First-principles data

[MACE-MPA-0 (machine-learned potential)] AlAgCo (space group P3m1, no. 156): bulk modulus = 110 GPa
[MACE-MPA-0 (machine-learned potential)] ScGaAl2O6 (space group R3): shear modulus (Hill average) = 98.56 GPa, Young's modulus (Hill average) = 254.0 GPa, elastic constant C11 = 364.7 GPa, elastic constant C12 = 156.6 GPa, elastic constant C13 = 112.6 GPa, elastic constant C33 = 319.9 GPa
[PBEsol+D3(BJ)] Sb₂Ge₃O₉ (space group P6₃/m, no. 176): calculated band gap = 3.06 eV
[DFT (PBE)] AlSc₂Y₂N₅ (space group Cm, no. 8): formation energy = -1.56 eV per atom
[DFT-LDA] Zr3HfSe8, Br substituting for Se (site 2 of 6) in a sheet, 1 in 24 (remark: doubtful: it includes the strain energy of another functional's geometry): substitution energy = -0.07 eV
[optB86b-vdW] InAl2N3 (space group P3m1), (11-20) surface, 9.8 Å film (remark: doubtful: it includes the strain energy of another functional's geometry): surface energy = 1.79 J/m²
[HSE06 hybrid DFT] Al3BAs4 (space group R3m), (11-20) surface, 7.7 Å film: ionization potential = 5.58 eV
[HSE06@PBE] Rb₂SiBrI₅(100) surface (space group I4mm, no. 107), 15.8 Å film: calculated smallest direct gap = 1.202 eV
[HSE06@PBE] AgCl(10-10) surface (space group P6₃mc, no. 186), 10.9 Å film: calculated smallest direct gap = 2.777 eV [experimental value: bulk AgCl (Fm-3m): smallest direct gap 5.15 eV]
[DFT (PBEsol)] Al₂B₃As₂P₃ (space group Cm, no. 8): volume = 15.5 Å³ per atom
[optB88-vdW] AlGaN₂(110) surface (space group P4/mmm, no. 123), 16.6 Å film: calculated smallest direct gap = 1.494 eV
[DFT-LDA] Ga₂S₃ (space group Imm2, no. 44): volume = 20.6 Å³ per atom [experimental value: Ga2S3 (Cc): volume 21.34 Å³/atom (294 K, diffraction)]
[DFT-LDA] chalcopyrite CdGeAs₂ (space group I-42d, no. 122) (remark: doubtful: it includes the strain energy of another functional's geometry): formation energy = -0.04 eV per atom [experimental value: formation enthalpy -64.8 kJ/mol]
[DFT-LDA] AlIn₂Sc₂N₅ (space group Imm2, no. 44) (remark: doubtful: it includes the strain energy of another functional's geometry): formation energy = -1.12 eV per atom
[DFT (PBE)] YScLaSbO₆ (space group R3, no. 146) (remark: doubtful: the cell is unstable against strain in DFT): elastic constant C11 = 120.0 GPa, elastic constant C12 = 124.2 GPa, elastic constant C13 = 62.71 GPa, elastic constant C33 = 130.4 GPa, elastic constant C44 = 43.95 GPa
[r2SCAN meta-GGA] Ag₃ClBr₂ (space group P-3m1, no. 164), substitutional Zn impurity at the Ag site (next to 3 Br and 3 Cl), 1 in 12: substitution energy = 0.65 eV